Calculated properties

At the DFT (PBE) level, NiAs-type PtSn (space group P63/mmc) shows a lattice constant a of 4.183 Å, a cell length c of 5.513 Å, a density of 12.48 g cm⁻³ and a ⟨dNN⟩ of 2.768 Å. Experiment gives it a = 4.1, c = 5.43 Å (NiAs type, composition may deviate from nominal) and a density of 13.18 g/cm³ (niggliite, nickeline group). At the DFT (PBE) level, the barium germanide Ba2Ge (space group Pnma) (+2% axial strain in the [100] direction) shows a lattice constant a of 8.743 Å, a unit-cell parameter b of 5.440 Å, a cell length c of 10.15 Å, a density of 4.780 g cm⁻³, a ⟨dNN⟩ of 3.360 Å and a distance from barium to the closest atom in its first coordination shell of 3.341 Å. In the lab, Ba2Ge (Pnma) shows a = 8.38, b = 5.48, c = 10.04 Å (diffraction, on the paper's own axes).